Crystal, Space group, Case, measured, Functional, Remark, Result
hexagonal MnS2, P6_3/mmc, -, -, PBEsol+DMFT, -, largest lasting moment of a d shell in the paramagnet 1.388 μB; largest instantaneous moment of a d shell 2.292 μB; mass enhancement of the quasiparticles 3.097
scrutinyite-type SnO2, -, -, "a = 4.714, b = 5.727, c = 5.214 Å (powder, X-ray diffraction, on the paper's own axes); SnO2 (phase not stated): density = 6950 kg/m³ (tetragonal)", r²SCAN, -, density 6.997 g/cm³; mean distance to the nearest neighbour 2.038 Å; lattice constant a 4.739 Å; lattice constant b 5.753 Å; lattice constant c 5.248 Å; mean distance from Sn to its 6 nearest neighbours 2.072 Å
Sb2S2Te, -, "sheet, two layers, parallel, S over Te", -, TASK, -, electron affinity 4.43 eV
Ti2HfTaC2N2, C2/m, 2 + 2 superlattice, -, PET-OMAD-S (machine-learned potential), -, shear modulus (Hill average) 169.6 GPa; Young's modulus (Hill average) 418.8 GPa; Poisson's ratio (Hill average) 0.235; longitudinal speed of sound in a polycrystal 6.969 km/s; transverse speed of sound in a polycrystal 4.103 km/s; elastic Debye temperature 619.2 K
hexagonal TaMoC2, P-6m2, 4/4 SL, -, optB88-vdW, -, computed band gap 0.00 eV
rutile NbO2, -, -, -, GGA-PBEsol, -, density of states within about 0.4 eV of the Fermi level 0.470 states/eV per atom
trigonal Ti4Sn2CP, P-3m1, 1/1 SL, -, PET-OMat-S (machine-learned potential), -, bulk modulus 120 GPa
rhombohedral Zn2HfSnO6, R3, 1/1 SL, -, HSE, doubtful, hole mass (harmonic mean over directions) 5.817 m_e
tetragonal PtPdFe3, I4mm, -, -, HSE, -, density of states within about 0.4 eV of the Fermi level 0.430 states/eV per atom; spin polarisation near the Fermi level -53.54 %; largest spin moment on one atom 3.328 μB
Pb3NBi, P63/mmc, -, -, PET-OMAD-S (machine-learned potential), -, shear modulus (Hill average) 19.14 GPa; Young's modulus (Hill average) 50.23 GPa; elastic constant C11 76.42 GPa; elastic constant C12 35.57 GPa; elastic constant C13 22.46 GPa; elastic constant C33 87.00 GPa
hexagonal Rb2Zn2AsP, P-6m2, 1/1 SL, -, GGA-PBEsol, -, bulk modulus 37 GPa
rhombohedral TiNi4, R-3m, -, -, r²SCAN+rVV10, doubtful: it includes the strain energy of another functional's geometry, formation energy 0.04 eV per atom
monoclinic Ba2CPNIBr, Cm, 1/1 SL, -, DD-RSH-CAM, -, onset of strong absorption (10 per μm) 4.708 eV; reflectance at 589 nm 10.08 %; refractive index at 589 nm 1.930; extinction coefficient at 589 nm 0.000; refractive index at 193 nm 2.045; extinction coefficient at 193 nm 0.817
monoclinic NbSeS, C2/m, -, -, HSE06+D3(BJ), -, volume 18.8 Å³ per atom
orthorhombic Y2SnGe, Amm2, 1/1 SL, -, optB88-vdW, -, density of states within about 0.4 eV of the Fermi level 0.551 states/eV per atom
CrFeIr6, P4/mmm, 1 + 1 superlattice, -, HSE, -, density of states within about 0.4 eV of the Fermi level 0.514 states/eV per atom; spin polarisation near the Fermi level 41.22 %; largest spin moment on one atom 3.565 μB
Cr4AlGa, P4/mmm, 1 + 1 superlattice, -, AM05, -, density of states within about 0.4 eV of the Fermi level 0.774 states/eV per atom; largest spin moment on one atom 0.000 μB
tetragonal BaFeCoP2, I-4m2, -, -, PBEsol+DMFT, -, largest lasting moment of a d shell in the paramagnet 0.176 μB; largest instantaneous moment of a d shell 1.717 μB; mass enhancement of the quasiparticles 1.242
cubic Rb2ZrBr6, Fm-3m, -, -, TPSS, -, computed band gap 2.93 eV
AgAuIn4, P-3m1, 4 + 4 superlattice, -, HSE12s, "doubtful: differences from other cells or methods may come from unequal k-meshes, smearings or other settings", density of states within about 0.4 eV of the Fermi level 0.305 states/eV per atom
orthorhombic BaCaO4, Cmme, 2/2 SL, -, r²SCAN, doubtful: two programs disagree under PBEsol, hole mass (harmonic mean over directions) 2.711 m_e
cubic Ti3Sn, Pm-3n, -, -, r²SCAN, -, density of states within about 0.4 eV of the Fermi level 1.433 states/eV per atom
tetragonal CrCo2Ru, I-4m2, -, -, GGA-PBEsol, -, formation energy 0.07 eV per atom
tetragonal RuSn2, I4/mcm, -, -, SCAN, -, density of states within about 0.4 eV of the Fermi level 0.641 states/eV per atom